Computed values

At the HSE06 level, Ni₆Ag₂Sn₄BiSb (space group P1) (remark: doubtful: it includes the strain energy of another functional's geometry) shows a formation enthalpy of -0.1 eV/atom.

According to MACE-MPA-0 (machine-learned potential), FeCoPt (space group P63/mmc) (at 6 GPa) has an average volume per atom of 13 Å³/atom.

At the PET-OMat-S (machine-learned potential) level, Cu₂NiSn (space group R3m) (at 7.5 gigapascals) shows an average volume per atom of 13 Å³/atom. When Cu2NiSn (Fm-3m) at ambient pressure is measured, the volume is 13.26 Å³/atom (diffraction).

At the r²SCAN+D3(BJ) level, Nb₅S₂ (space group I4/mmm) shows an electronic density of states near the Fermi level (within about 0.2 eV) of 0.653 states/eV per atom, an elastic stiffness coefficient c11 of 286.5 GPa, an elastic stiffness coefficient c12 of 144.7 GPa, an elastic stiffness coefficient c13 of 66.04 GPa, an elastic stiffness coefficient c33 of 127.4 GPa and an elastic stiffness coefficient c44 of -4.07 GPa.

At the PBEsol+SOC level, CeSi (space group Pnma) (-1.6% [010] uniaxial strain) shows an electronic density of states near the Fermi level (within about 0.2 eV) of 3.303 states/eV per atom, a maximum local spin moment of 0.363 μ_B and a largest absolute orbital contribution to an atom's magnetic moment of 0.284 μ_B.

According to SevenNet-l3i5 (machine-learned potential), MnRu2Al3 (space group P4/mmm) has a formation enthalpy of -0.6 eV/atom.

According to r²SCAN+D3(BJ), Sb₄S₂TeSeCl₄ (space group Cm) has an average electron effective mass of 0.50 m₀.

At the PBEsol level, ScNi2 (space group Fd-3m) (at 5 GPa) shows a minimum optical phonon frequency ω_min at the Γ point (imaginary modes negative) of 113.6 cm-1.

According to MS-B86bl, IrAlO₄ (space group I4₁md) has an electronic density of states near the Fermi level (within about 0.4 eV) of 0.314 states/eV per atom.

According to PBEsol, Mg₄BiSe₂Cl (space group I4/mmm) has a hole effective mass mh* harmonically averaged over directions of 0.427 m₀.

According to EAM (force field), Ti₅Pt₃ (space group P4̄m2) has an elastic stiffness coefficient c44 of 19.31 GPa, a ν_VRH of 0.399, a longitudinal sound velocity vl (polycrystalline) of 4.394 km/s, a vt (polycrystal) of 1.802 km/s and a Debye temperature ΘD from the average sound velocity of 237.3 K.

At the HSE06 level, Al₄SnSiTe₂ (space group I4̄) shows a lattice parameter a of 6.078 angstrom, a unit-cell edge length c of 12.22 angstrom, a calculated density of 3.751 g cm⁻³, an avg. NN distance rNN of 2.543 angstrom, a shortest bond length from Al to its first coordination sphere of 2.443 angstrom and a maximum first-shell bond length around aluminum of 2.766 angstrom.

According to HSE06, ZrIrCuIn (space group F-43m) has an electronic density of states near the Fermi level (within about 0.2 eV) of 0.563 states/eV per atom and a Fermi velocity averaged over the Fermi surface of 4.683 10⁵ m/s.

According to BLYP, Hf₄GaS₈ (space group F4̄3m) has an electronic density of states near the Fermi level (within about 0.4 eV) of 0.357 states/eV per atom, a Voigt–Reuss–Hill shear modulus of 18.32 GPa, a Hill-averaged Young's modulus of 47.18 GPa, an elastic stiffness coefficient c11 of 55.93 GPa, an elastic stiffness coefficient c12 of 27.57 GPa and an elastic stiffness coefficient c44 of 21.75 GPa.

At the PBEsol level, Hf₂RuGe₂ (space group P4/mbm) shows an average volume per atom of 17 Å³/atom.

According to HSE06, hexagonal perovskite BaNiO₃ ((0001)-plane biaxial strain: +2%, cell clamped out of plane) has a calculated bandgap of 3.2 eV.

According to r2SCAN, Pt₃PdNi₄ (space group P4mm) has an average volume per atom of 13 Å³/atom.

According to OFR2, Y₃Tl (space group Pm3̄m) ((111) biaxial strain, ε = -0.75%) has an average volume per atom of 28 Å³/atom.

At the MACE-MPA-0 (machine-learned potential) level, CoNiInSb (space group Pmma) shows a formation enthalpy of 0.0 eV/atom.

At the HSE06 level, InB₃N₄ (space group Amm2) shows a calculated bandgap of 1.9 eV.

According to HSE06, MgCdZnSe₃ (space group P6₃mc) has a calculated lowest direct bandgap of 2.104 eV and a hole effective mass mh* harmonically averaged over directions of 0.525 m₀.

At the rev-vdW-DF2 level, GaS (space group R3̄m) (at 2 gigapascals) shows an average volume per atom of 21 Å³/atom. When GaS (P63/mmc) at ambient pressure is measured, the volume is 21.57 Å³/atom (diffraction).

At the r2SCAN level, Pb₄CaTe₅ (space group R3̄m) shows an average electron effective mass of 0.20 m₀.

At the N12-SX level, RbLi2BrCl2 (space group Immm) (-0.8% uniaxial strain along [010]) shows a calculated bandgap of 6.2 eV.